LiCuSe (F-43m) / DFT (r2SCAN) / total magnetic moment per atom 0.00 μ_B/atom
orthorhombic LiNi3O4 (Cmmm) / hybrid DFT (HSE06) / HSE06 band gap 1.42 eV
orthorhombic AgCs2TaTe4 (Fddd) / DFT (PBE) / crystal density 5.09 g cm⁻³ / energy relative to competing phases -43 meV atom⁻¹ / cohesive energy (E_coh) 3.40 eV per atom
tetragonal Ca2Er2Mg3 (I4/mmm) / DFT (PBE) (remark: 4f moments left out) / total magnetic moment per atom 0.00 μ_B/atom
orthorhombic BFe2O4 (Pnma) / DFT (r2SCAN) / crystal density 4.58 g cm⁻³ / energy relative to competing phases 9 meV atom⁻¹ / cohesive energy (E_coh) 5.77 eV per atom / Fermi-level density of states 0.30 per eV per atom
BiAlO3 (Cm) / hybrid DFT (HSE06) / calculated energy band gap 3.18 eV
orthorhombic CoO2 (Pnnm), no spin / DFT (r2SCAN) / heat of formation -1.06 eV per atom
orthorhombic Li5OP (Cmc2_1) / r²SCAN+rVV10 / total magnetic moment per atom 0.00 μ_B/atom
orthorhombic ISbSe (Pnma) / DFT (PBE) / cell volume per atom 36.3 A^3/atom [experimental value: volume 31.15 Å³/atom (diffraction)]
tetragonal Br5Cs2Pd (P4/mmm) / hybrid DFT (HSE06) / calculated energy band gap 1.11 eV
trigonal EuMo2NaO8 (P-3m1) / DFT (PBEsol) / Hubbard-I f-to-conduction-band excitation energy 7.9 eV
tetragonal Cl4Cu2Zn (I-4) / DFT (r2SCAN) / total magnetic moment per atom 0.00 μ_B/atom
L12 Pt3Sn (Pm-3m) / DFT (r2SCAN) / cell volume per atom 16.3 A^3/atom [experimental value: volume 16.00 Å³/atom (diffraction)]
orthorhombic Br4HgK2 (Pbam) / r²SCAN+rVV10 / G-modulus 9 GPa / Young modulus 22 GPa
tetragonal Gd2InLi2Sn (P-4m2) / DFT (r2SCAN) / total magnetic moment per atom 0.00 μ_B/atom
Co2NiSi (F-43m) / DFT (r2SCAN) / maximum local magnetic moment 1.67 μ_B / μ0M 0.97 T / abs((N_↑ − N_↓)/(N_↑ + N_↓)) at EF 26 %
rhombohedral Cl2Cr (R-3) / r²SCAN+U / maximum local magnetic moment 3.37 μ_B / μ0M 0.00 T / magnetic energy difference ΔE = E_other − EFM (lowest-energy other order) -53 meV per magnetic atom [experimental value: Cl2Cr (distorted rutile, Pnnm): ordered moment 3.86 μB (for Cr)]
Ba7Se2Cl10 (C2/m) / DFT (PBE) / heat of formation -2.47 eV per atom
orthorhombic B2BaSe6 (Cmce) / HSEsol / calculated smallest direct gap 2.62 eV / crystal density 4.75 g cm⁻³ / energy relative to competing phases 5 meV atom⁻¹
orthorhombic Mo2NiO6 (P2_12_12) / hybrid DFT (HSE06) / calculated energy band gap 1.85 eV
orthorhombic HNaO (Pbcm) / DFT (r2SCAN) / calculated smallest direct gap 4.33 eV
Sc5Ta5Os6Pt2 (P4mm) / DFT (r2SCAN) / total magnetic moment per atom 0.00 μ_B/atom
orthorhombic Fe2Hf3IrSb3 (Imm2) / DFT (PBE) / total magnetic moment per atom 0.22 μ_B/atom
tetragonal AgCuF6K2 (P4/mbm) / hybrid DFT (HSE06) / calculated energy band gap 0.53 eV